Simulation summary

Calculations on Sr$_{5}$Ge$_{3}$ (112) (#140) with RPBE yield a DFT (RPBE) adsorption energy for O* of -1.98 eV.
With DFT-r2SCAN, we obtain for Zr$_{3}$TiN$_{5}$ (#8) a Wulff-shape surface energy Σγ_hkl A$_{hkl}$/ΣA_hkl of 1.34 J m⁻², a percentage of total facet area from the dominant form in the equilibrium morphology of 53 %, an equilibrium crystal shape (ECS) flatness of 1.09, a degree of elongation of the equilibrium particle shape of 1.07, an equilibrium morphology sphericity of 0.85 and a 5 nm particle formation energy of -1.642 eV/atom.
With DFT-r2SCAN, we obtain for Nd8V7SiO32 (Pmm2) a density ρ of 4.91 g/cm3 and a decomposition energy (negative if stable) of 28 meV per atom.
Calculations on GeSi$_{5}$C$_{6}$ (#115) with r²SCAN+rVV10 yield a compression modulus of 223 GPa.
With DFT-r2SCAN, we obtain for LiTaWO6 (P42nm) a density ρ of 7.72 g/cm3, a decomposition energy (negative if stable) of 34 meV per atom and an atomization energy per atom of 6.48 eV/atom.
With DFT-r2SCAN, we obtain for Sc2Ta2Ni2Pt3 (I4/mmm) a formation energy per atom of -0.8 eV/atom.
Calculations on gold (Au) with r²SCAN+rVV10 yield a compression modulus of 168 GPa. Measurements on Au (Fm-3m) find a bulk modulus of 166 GPa (fcc).
With DFT-r2SCAN, we obtain for CsSc$_{6}$Se$_{8}$ (#10) a volume of 26 Å^3/atom.
Calculations on Ca$_{3}$Al$_{2}$Sn$_{2}$SiO$_{12}$ (#142) (spin-paired calculation) with DFT-r2SCAN yield a density ρ of 4.44 g/cm3 and an atomization energy per atom of 5.87 eV/atom.
Calculations on Na$_{6}$(O$_{2}$)$_{2}$(SeO$_{4}$) (#11) (spin-paired calculation) with DFT-r2SCAN yield a computed direct gap E$_{g}$^dir of 1.44 eV.
With DFT-r2SCAN, we obtain for Ti7WN8 (Fm-3m) a shear elastic modulus of 193 GPa and a Young's modulus of 478 GPa.
With r²SCAN+rVV10, we obtain for SbSeS$_{5}$ (#1) a total magnetic moment per atom of 0.0 μB per atom.
Calculations on Cs$_{2}$Au$_{2}$TiTe$_{4}$ (#132) with DFT-HSE06 yield a computed electronic band gap of 1.2 eV.
With DFT-r2SCAN, we obtain for Ti2Ga2O (P63/mmc) a computed electronic band gap of 0.0 eV.
With DFT-r2SCAN, we obtain for Sc$_{3}$Hf$_{11}$C$_{13}$ (#160) (remark: the magnetic order is undecided) a total magnetic moment per atom of 0.0 μB per atom.
With r²SCAN+rVV10, we obtain for the (001) surface of β-Al2Te3 (P21/c) a valence band maximum below the vacuum level of 5.2 eV.
With the study of adsorption in HSE06+D4 (starting from r²SCAN's structures), we obtain for Ta$_{16}$CuGe$_{4}$C$_{8}$Se$_{8}$ (0001) (#160) (remark: on one of two sides that nearly tie) an oxygen adsorption energy E$_{ads}$ at the HSE06-D4 level of 2.80 eV.
With r²SCAN+rVV10, we obtain for hexagonal zinc sulfide a compression modulus of 81 GPa. Measurements on ZnS (P63mc) find a bulk modulus of 76 GPa (single crystal).
With GW (G0W0 from HSE06), we obtain for Ca7Ge2S6 (R-3m) (start: HSE06) a computed electronic band gap of 1.9 eV.
Calculations on Ti$_{5}$B$_{2}$O$_{3}$ (#65) with DFT-r2SCAN yield a compression modulus of 221 GPa.
Calculations on Zn$_{4}$GaAlAs$_{2}$Se$_{4}$ (#3) (carriers: holes) with HSE06 with spin-orbit coupling where it matters, at 300 K yield a HSE06 density-of-states hole mass m$_{dh}$ of 0.66 m_0.
Calculations on DyICl$_{2}$ (#12) with DFT-HSE06 (remark: 4f levels left out) yield a computed direct gap E$_{g}$^dir of 4.59 eV and a bandgap calculated with spin–orbit coupling (SOC) of 4.20 eV.
With DFT-r2SCAN, we obtain for NaGdGe$_{28}$Te$_{6}$Se$_{24}$ (#1) a shear elastic modulus of 19 GPa and a Young's modulus of 46 GPa.
Calculations on MgBe$_{2}$P$_{2}$ (#164) with r²SCAN+rVV10 yield a shear elastic modulus of 65 GPa and a Young's modulus of 159 GPa.